Calculated properties

SevenNet-0 (machine-learned potential) predicts that Zr4Ag3In (space group P4/mmm) has a minimum optical phonon frequency ω_min at the Γ point (imaginary modes negative) of 74.28 cm^-1. r2SCAN gives Co2MnNiB2 (space group Fmm2) a mass density of 7.789 g/cm^3, a mean nearest-neighbour (NN) spacing of 2.134 Å, a mean interatomic distance between nickel and its 15 nearest neighbouring atoms of 2.486 Å and a mean interatomic distance between manganese and its 15 nearest neighbouring atoms of 2.493 Å. MACE-MPA-0 (machine-learned potential) gives CaH₄O₂BrCl (space group #44) a Voigt–Reuss–Hill shear modulus of 5.39 GPa, a Young's modulus (Voigt–Reuss–Hill average) of 14.87 GPa, a Poisson's ratio (Hill) of 0.379, a speed of sound (longitudinal, polycrystalline) of 3.817 km s⁻¹, a shear sound speed (polycrystalline) of 1.685 km s⁻¹ and a Debye temperature ΘD from the average sound velocity of 213.7 K. r2SCAN+D3(BJ) predicts that NiO₂ (space group #186) ((0001) in-plane biaxial strain of -1.5%) has a computed energy band gap of 1.4 eV. In experiments on unstrained Nb3Au (Pm-3n), the volume is 17.73 Å³/atom (diffraction). PBEsol gives Nb3Au (space group Pm-3n) (+3% biaxial strain in the (111) plane) a mean atomic volume of 18 Å³/atom. PET-MAD-S 1.6+D3(BJ) (machine-learned potential) gives ordered HgSe₀.₂₅Te₀.₇₅ (space group #25) a mean atomic volume of 33 Å³/atom. r2SCAN predicts that ScAgS₂ (space group #156) has a mean atomic volume of 21 Å³/atom. PBEsol predicts that HfNb3C2N2 (space group Pmmm) has a Debye temperature ΘD from the average sound velocity of 645.9 K. LDA gives Cu₃Al₃SeS₅ (space group #157) a mixing energy relative to CuAlSe₂ and CuAlS₂ in the P3m1 structure of 14.02 meV atom⁻¹. PET-OMAD-S (machine-learned potential) predicts that Ga₇NAs₆ (space group #119) has a minimum optical phonon frequency ω_min at the Γ point (imaginary modes negative) of 45.83 cm^-1. r2SCAN gives Pt₂CuAs (space group #225) a mean atomic volume of 15 Å³/atom. Experimentally, SiP (Cmc21) at ambient pressure has a volume of 20.64 Å³/atom (293 K, diffraction). rev-vdW-DF2 gives SiP (space group #166) (under 3 GPa pressure) a mean atomic volume of 19 Å³/atom. In the lab, WP2 (Cmc21) shows a volume of 14.64 Å³/atom (diffraction). r2SCAN gives WP2 (space group Cmc21) a mean atomic volume of 15 Å³/atom. PBEsol gives Ag₂CdSiS₃Te (space group #8) a minimum optical phonon frequency ω_min at the Γ point (imaginary modes negative) of 35.46 cm^-1. HSEsol gives MgLaCu₂P₂ (space group #164) a C33 of 104.4 GPa, a C44 of 33.11 GPa, a Poisson's ratio (Hill) of 0.298, a speed of sound (longitudinal, polycrystalline) of 5.195 km s⁻¹, a shear sound speed (polycrystalline) of 2.787 km s⁻¹ and a Debye temperature ΘD from the average sound velocity of 359.9 K. LDA gives Mg₃CdS₃Se (space group #8) a formation energy per atom of -1.2 eV per atom.